- In$_{3}$Al$_{2}$N$_{3}$As$_{2}$ (space group Cm, No. 8): HSE06 calculated E$_{g}$ 0.00 eV
- Cd4HgZnS6 (space group P3m1): AM05 calculated E$_{g}$ 0.71 eV
- PdCo2Sn4 (space group C2/m), +1.6% biaxial strain in the (100) plane, other dimensions held: HISS calculated E$_{g}$ 0.00 eV
- HfSnS$_{4}$ (hafnium tin sulfide) (space group P$\bar{3}$m1, No. 164): rev-vdW-DF2 calculated E$_{g}$ 1.05 eV
- Sr2CrTaO6 (space group P4/mbm): HSE06 (remark: not the ground state) calculated E$_{g}$ 2.00 eV
- Hf$_{2}$Ti$_{2}$NbN$_{5}$ (hafnium titanium niobium nitride) (space group R$\bar{3}$m, No. 166): HSE06 calculated E$_{g}$ 0.00 eV
- La$_{2}$Hf$_{2}$SiO$_{9}$ (space group C2/m, No. 12), at the lattice parameters of La$_{2}$Ti$_{2}$SiO$_{9}$: GW (G0W0@r2SCAN) calculated E$_{g}$ 6.06 eV
- Ca$_{4}$Ti$_{3}$O$_{10}$ (calcium titanium oxide) (space group I4/mmm, No. 139), at a pressure of 20 GPa: HSE06 calculated E$_{g}$ 3.51 eV
- Ti$_{3}$Sn$_{2}$N$_{5}$ (titanium tin nitride) (space group C2/m, No. 12): HSE06 calculated E$_{g}$ 0.00 eV
- FePbTeO$_{6}$ (space group P312, No. 149): mBEEF calculated E$_{g}$ 0.74 eV
- PbP (lead phosphide) (space group R$\bar{3}$m, No. 166): WC calculated E$_{g}$ 0.00 eV
- SrHfGe$_{2}$O$_{6}$ (space group F$\bar{4}$3m, No. 216): r2SCAN+rVV10 calculated E$_{g}$ 2.70 eV
- AuScBrI$_{3}$ (space group P1, No. 1): r2SCAN0+SOC calculated E$_{g}$ 3.71 eV
- layered perovskite Ca$_{3}$Ti$_{2}$O$_{7}$, +1.5% (001) biaxial strain, out-of-plane dimension fixed: HSE06 calculated E$_{g}$ 3.95 eV; vs lab value: unstrained Ca3Ti2O7 (Cmc21): band gap = 3.94 eV (single crystal, 300 K, optical absorption)
- Te$_{2}$O$_{3}$F$_{2}$ (space group P$\bar{1}$, No. 2), +3.6% strain along the [100] axis, no transverse cell relaxation: r2SCAN+D3(BJ) calculated E$_{g}$ 3.87 eV
- LaRh2Ga2 (space group P4/nmm): HSE06 calculated E$_{g}$ 0.00 eV